formula & symmetry & case & method & mean atomic volume [Å^3/atom] & measured \\
\hline
LaTaO4 & P2/c & - & r2SCAN & 14 & LaTaO4 (Cmc21): volume 13.61 Å³/atom (diffraction) \\
Al4CuRaSi2 & R-3m & - & r2SCAN & 21 & - \\
HgAg2SiSe3S & Cm & - & r2SCAN+rVV10 & 24 & - \\
NaSr2S2O9H & P3121 & - & r2SCAN & 13 & - \\
Nb4Sr2O7 & I4/mmm & - & r2SCAN & 14 & - \\
W8Ta & I4/mmm & - & r2SCAN & 16 & - \\
GaAl5Sb6 & P31m & - & r2SCAN & 29 & - \\
NiW4Si8P16 & R3m & spin polarization neglected & r2SCAN+rVV10 & 18 & - \\
AlGa3SbAs3 & R3m & - & HSE06 & 24 & - \\
Ir3Ba4O10 & Cmce & - & r2SCAN & 15 & volume 14.98 Å³/atom (diffraction) \\
Fe2Ba3O7 & I4/mmm & - & r2SCAN+U & 14 & - \\
Be7Cu16PbGe7SiSe32 & P-42m & - & PBEsol & 20 & - \\
BiS2 & P21/m & - & r2SCAN+rVV10 & 25 & - \\
VNi24Mg11O36 & Cmmm & - & r2SCANh & 9 & - \\
TaSi2N4 & P-6m2 & - & r2SCAN+rVV10 & 11 & - \\
BaSi2 (barium disilicide) & P6/mmm & - & r2SCAN & 25 & volume 26.87 Å³/atom (diffraction) \\
CsTa4Ni20Cu4Te4 & P4/mmm & - & r2SCAN+rVV10 & 16 & - \\
Ca3SbN & P63/mmc & spin polarization neglected & r2SCAN & 23 & Ca3SbN (Pm-3m): volume 22.87 Å³/atom (diffraction) \\
Ta2WC3 & P63mc & - & r2SCAN & 11 & - \\
Hg3CdSn4B8O24 & R-3 & - & r2SCAN+rVV10 & 11 & - \\
BeCu2SiTe4 & I-42m & - & HSE06 & 25 & - \\
Pt14CuGe & P4/mmm & - & r2SCAN & 15 & - \\
Ca2Ge3 & P21/m & - & r2SCAN & 24 & - \\
In7Sc6MgTe14 & R-3 & - & r2SCAN+rVV10 & 30 & - \\
LaRh2Al3 & Cmcm & - & r2SCAN & 18 & - \\
InZnCd2MgLiS6 & P2/m & - & r2SCAN+rVV10 & 23 & - \\
As2Te & P-3m1 & - & r2SCAN+rVV10 & 25 & - \\
K3LaIrO6 & R-3c & - & PBEsol & 17 & - \\
SnGa2ZnN4 & I-42m & - & r2SCAN & 12 & - \\
In2Mo2Nb3B5 & Cmcm & - & r2SCAN+rVV10 & 13 & - \\
BaNbReO7 & R-3 & - & r2SCAN & 16 & - \\
BiTmS3 & P213 & - & r2SCAN+rVV10 & 26 & - \\